According to DFT-r2SCAN, antifluorite ReK2Cl6 (remark: not the ground state) has a ν_H of 0.274, a v_L (polycrystal) of 3.032 km/s, a transverse wave speed c_T in a polycrystalline solid of 1.692 km/s and a θ_D^el of 188.0 K.
In the lab, RbCl (Fm-3m) shows a Poisson's ratio of 0.297 (isotropic average of measured elastic constants), a longitudinal speed of sound of 3.094 km/s (rock salt, 300 K, Hill average from single-crystal stiffnesses, ultrasonic pulse), a transverse speed of sound of 1.657 km/s (NaCl structure, polycrystal, derived from elastic constants and density, VRH average) and a Debye temperature of 165 K. At the PBE+D3 level, rock-salt RbCl (space group Fm-3m) shows a ν_H of 0.265, a v_L (polycrystal) of 2.934 km/s, a transverse wave speed c_T in a polycrystalline solid of 1.659 km/s and a θ_D^el of 162.8 K.
According to DFT-PBEsol, cubic perovskite PbSnO3 (space group Pm-3m) has a ν_H of 0.265, a v_L (polycrystal) of 5.576 km/s, a transverse wave speed c_T in a polycrystalline solid of 3.152 km/s and a θ_D^el of 434.9 K.
At the DFT (LDA) level, Na3AsS4 (space group I-43m) shows a ν_H of 0.328, a v_L (polycrystal) of 4.135 km/s, a transverse wave speed c_T in a polycrystalline solid of 2.092 km/s and a θ_D^el of 256.1 K.
According to DFT-PBEsol, rock salt YSb (space group Fm-3m, #225) has a ν_H of 0.258, a v_L (polycrystal) of 4.353 km/s, a transverse wave speed c_T in a polycrystalline solid of 2.485 km/s, a θ_D^el of 268.7 K and a ⟨v_F⟩ of 7.428 10⁵ m/s.
At the DFT-PBE level, InZr3N4 (space group Pm-3m, #221) shows a ν_H of 0.285, a v_L (polycrystal) of 6.892 km/s, a transverse wave speed c_T in a polycrystalline solid of 3.777 km/s and a θ_D^el of 540.2 K.
At the DFT-PBE level, antifluorite K2O shows a ν_H of 0.303, a v_L (polycrystal) of 4.810 km/s, a transverse wave speed c_T in a polycrystalline solid of 2.558 km/s and a θ_D^el of 302.5 K.
At the DFT (LDA) level, cubic HfPbO3 (space group Pm-3m, #221) shows a ν_H of 0.286, a v_L (polycrystal) of 5.463 km/s, a transverse wave speed c_T in a polycrystalline solid of 2.991 km/s and a θ_D^el of 415.9 K.
At the DFT-PBEsol level, In3Y (space group Pm-3m, #221) (lattice fixed to that of YTl3) shows a ν_H of 0.286, a v_L (polycrystal) of 3.273 km/s, a transverse wave speed c_T in a polycrystalline solid of 1.793 km/s and a θ_D^el of 202.7 K.
Measurements on PbTe (Fm-3m) at ambient pressure find a Poisson's ratio of 0.26, a longitudinal speed of sound of 2910 m/s (300 K, ultrasonic pulse-echo) and a transverse speed of sound of 1559 m/s. Measurements on PbTe (NaCl type, Fm-3m) at ambient pressure find a Debye temperature of 127 K (298 K, diffraction, X-ray Debye-Waller factors). According to DFT-PBEsol, PbTe (space group Fm-3m, #225) (under an applied pressure of 4 GPa) has a ν_H of 0.280, a v_L (polycrystal) of 3.426 km/s, a transverse wave speed c_T in a polycrystalline solid of 1.894 km/s and a θ_D^el of 200.0 K.
In experiments on TiBaO3 (P4mm), the longitudinal speed of sound is 5470 m/s (298 K, poled ceramic, along poling axis, constant D (piezoelectrically stiffened)) and the transverse speed of sound is 3.03 km/s (293 K, sample density 5.5 g/cm3). In experiments on TiBaO3 (tetragonal, P4mm), the Poisson's ratio is 0.332 (polycrystal, 293 K). At the DFT-r2SCAN level, cubic perovskite TiBaO3 shows a ν_H of 0.231, a v_L (polycrystal) of 7.527 km/s, a transverse wave speed c_T in a polycrystalline solid of 4.454 km/s and a θ_D^el of 628.3 K.
Measurements on unstrained InN (P63mc) find a Debye temperature of 660 K (calorimetric, fit over narrow temperature range, heat capacity Debye fit). At the DFT (LDA) level, rock salt InN (lattice fixed to that of HfN) shows a ν_H of 0.286, a v_L (polycrystal) of 7.294 km/s, a transverse wave speed c_T in a polycrystalline solid of 3.994 km/s and a θ_D^el of 592.9 K.
According to DFT-PBEsol, ordered GaSb0.25P0.75 (space group P-43m, #215) has a ν_H of 0.247, a H_V (empirical estimate) of 6.839 GPa, a v_L (polycrystal) of 5.379 km/s, a transverse wave speed c_T in a polycrystalline solid of 3.117 km/s and a θ_D^el of 367.7 K.
In the lab, Si (Fd-3m) shows a Poisson's ratio of 0.28 (298 K), a microindentation hardness of 1100 kgf/mm² (293 K, as cast), a longitudinal speed of sound of 9 km/s (cubic), a transverse speed of sound of 5.35 km/s (298 K, isotropic average from elastic moduli) and a Debye temperature of 645 K (compiled low-temperature limit). At the rev-vdW-DF2 level, diamond cubic Si (space group Fd-3m) shows a ν_H of 0.206, a H_V (empirical estimate) of 9.834 GPa, a v_L (polycrystal) of 8.748 km/s, a transverse wave speed c_T in a polycrystalline solid of 5.326 km/s and a θ_D^el of 642.0 K.
At the r2SCAN+rVV10 level, ordered In0.75Ga0.25N (space group P-43m, #215) shows a ν_H of 0.328, a H_V (empirical estimate) of 9.410 GPa, a v_L (polycrystal) of 5.996 km/s, a transverse wave speed c_T in a polycrystalline solid of 3.031 km/s and a θ_D^el of 415.9 K.
When Cu (Fm-3m) is measured, the Poisson's ratio is 0.34 (fcc, 293 K), the longitudinal speed of sound is 5.01 km/s (approximate), the transverse speed of sound is 2.25 km/s (torsion wave in bar) and the Debye temperature is 342 K (value at absolute zero). At the DFT-PBE level, Cu (space group Fm-3m, #225) shows a ν_H of 0.340, a v_L (polycrystal) of 4.835 km/s, a transverse wave speed c_T in a polycrystalline solid of 2.378 km/s and a θ_D^el of 348.4 K.